We ran DFT-r2SCAN on FeVO4-II and found that its mean atomic volume is 12 Å³ per atom. Measurements on it find a volume of 11.86 Å³/atom (diffraction).
We ran r2SCAN+rVV10 on rhombohedral ordered Sn0.25Ge0.75Te (R3m, rhombohedral) and found that its mean atomic volume is 29 Å³ per atom.
When orthorhombic SrAg10Al2 (Immm, orthorhombic) is calculated with DFT-r2SCAN, the mean atomic volume is 19 Å³ per atom.
When hexagonal CaHgSn (P63mc, hexagonal) is calculated with r2SCAN+rVV10, the mean atomic volume is 26 Å³ per atom.